Computed values

In₆P₅As (Cm) / GGA-PBEsol / lattice constant a: 7.229 Å / lattice constant b: 12.52 Å / lattice constant c: 7.229 Å / density: 4.945 g/cm³ / mean distance to the nearest neighbour: 2.547 Å / β of the conventional cell: 109.5 °
Hf₄ZrN₅ (I4/m), chlorine substitutional on nitrogen (ClN) (next to 5 Hf and 1 Zr), 6.67% Cl / r²SCAN / density of states within about 0.4 eV of the Fermi level: 0.316 states/eV per atom
Li2MgPb (P63/mmc), (0001) surface, 13.0 Å film / GGA-PBEsol (remark: doubtful: the k-mesh, or the interpolation on it, may be too coarse) / work function: 2.86 eV
Sc₄COCl₄, neutral missing scandium atom (VSc) (next to 1 C, 3 Cl and 2 O) in a sheet, 20-atom cell / GGA-PBEsol / height between the outermost atoms: 5.752 Å / mean outward shift of the defect site's first shell of neighbours: 0.039 Å / largest shift of a host atom: 0.353 Å
K₂TaNbO₆ (P4/mmm), chlorine substitutional on oxygen (ClO) (next to 2 Ta), 1 in 18 / optB88-vdW (remark: doubtful) / net spin moment of the cell: 0.117 μB / largest spin moment on one atom: 0.031 μB
wurtzite AlAs, neutral missing arsenic atom (VAs), 48-atom cell / GGA-PBE / net spin moment of the cell: 1 μB / largest spin moment on one atom: 0.130 μB
Ta₃NbAsP₃ (Cm) / LAK (remark: doubtful: it includes the strain energy of another functional's geometry) / energy of mixing from Nb4AsP3 and Ta4AsP3 in the Cm structure: 0.307 meV/atom
rock salt CdO / GGA-PBEsol / lattice constant a: 4.707 Å / density: 8.179 g/cm³ / mean distance to the nearest neighbour: 2.353 Å / mean distance from Cd to its 6 nearest neighbours: 2.353 Å [experiment: a = 4.7 Å, density 8.15 g/cm³ (rock-salt)]
HgZnS₂ (R3m) / GGA-PBE / lattice constant a: 4.029 Å / lattice constant c: 19.99 Å
Ba₂ScTaO₆ (P4/mmm), chlorine substitutional on oxygen (ClO) (next to 1 Ta), 1 in 24 / GGA-PBE / lattice constant a: 4.134 Å / lattice constant c: 8.595 Å / mean distance from the doped site to its nearest neighbour: 2.459 Å / change in volume per atom: 2.812 %
CdSb (010) surface (Pbca), 4.1 Å film / vdW-DF-cx / ionization potential: 4.46 eV
Si₂CGe (P4̄m2) / DFT-LDA / density of states within about 0.4 eV of the Fermi level: 0.168 states/eV per atom
ZrSnS₂Se₂ (Pm), isolated sheet, 3 layers / PBE+D3(BJ) / density of states within about 0.2 eV of the Fermi level: 0.173 states/eV per atom
CuC₂N₂S₂ (P1̄) / GGA-PBEsol (remark: not the ground state; doubtful: the run may have ended in a false, metastable or unconverged electronic or spin state) / magnetic moment: 0.00 μB/atom
TaNb₅N₆ (101̄0) surface (P6̄2m), 13.3 Å film / RPBE / work function: 3.47 eV
thortveitite-type Mg₂As₂O₇ (110) surface, 15.5 Å film / r²SCAN / ionization potential: 7.99 eV
In (I4/mmm), (100) surface, 5.0 Å film / rev-vdW-DF2 / work function: 4.16 eV [experiment: In (I4/mmm): work function 4.12 eV]
BiSbSe₂Te, iodine substitutional on tellurium (ITe) in a sheet, 1 in 7 / SevenNet-l3i5+D3(BJ) (machine-learned potential) / substitution energy: -0.59 eV
NbC (101̄0) surface (P6₃/mmc), 8.1 Å film / GGA-PBE / surface energy: 2.48 J/m2 [experiment: NbC (Fm-3m): mean surface energy 2.35 J/m²]
GeSnO₄ (001) surface (P2₁/c), 7.7 Å film / HSE06@PBE / calculated band gap: 2.80 eV
AuInTe₂ (112̄0) surface (R3m), 4.5 Å film / GGA-PBEsol / calculated band gap: 1.34 eV
Hf₃ZrSe₈ (P3̄m1), isolated sheet, 1 layer / PBE+D3(BJ) / hole mass (harmonic mean over directions): 0.173 m_e
NaSbO₂ (C2/c) / HSE06@PBE / calculated smallest direct gap: 2.335 eV
Zr3Al, (0001) film, about 10 Å thick, with Na for the outermost Zr / GGA-PBEsol / mean distance to the nearest neighbour: 2.960 Å / height between the outermost atoms: 8.312 Å / distance from a replaced site to the nearest atom of the rest of the film: 3.121 Å
SiSeS (Pban), arsenic substitutional on selenium (AsSe), 1 in 16 / MACE-MPA-0+D3(BJ) (machine-learned potential) (remark: doubtful: it relaxed to a cell whose proportions differ from the given one's by over 8%) / substitution energy: 1.39 eV
alpha2-Ti₃Al / GGA-PBEsol / lattice constant a: 5.688 Å / lattice constant c: 4.606 Å / density: 4.389 g/cm³ / mean distance to the nearest neighbour: 2.799 Å / mean distance from Al to its 12 nearest neighbours: 2.828 Å [experiment: a = 5.77, c = 4.62 Å (DO19), density 4.2 g/cm³]
PbGe₁₁ (P3m1), neutral missing germanium atom (VGe) (site 5 of 11), 48-atom cell / r²SCAN / density of states within about 0.4 eV of the Fermi level: 0.135 states/eV per atom
MgHg3S3O (P3m1) / PW91 (remark: doubtful: it includes the strain energy of another functional's geometry) / energy of mixing from MgHg3O4 and MgHg3S4 in the P3m1 structure: 9.271 meV/atom
ZrTi₂N₃ (Immm) / GGA-PBEsol / bulk modulus: 279 GPa
B3 AlSb (110) surface, 6.6 Å film / GGA-PBE / mean distance to the nearest neighbour: 2.692 Å / distance between the film's outermost nuclei: 4.921 Å / shortest distance between two atoms: 2.681 Å
GeCSi₁₄ (Pm) / rSCAN (remark: doubtful: it includes the strain energy of another functional's geometry) / formation energy: 0.10 eV/atom
zinc blende GaP (110) surface, 5.8 Å film / PBE0@PBE / calculated band gap: 1.79 eV [experiment: bulk GaP (F-43m): band gap 2.26 eV (300 K)]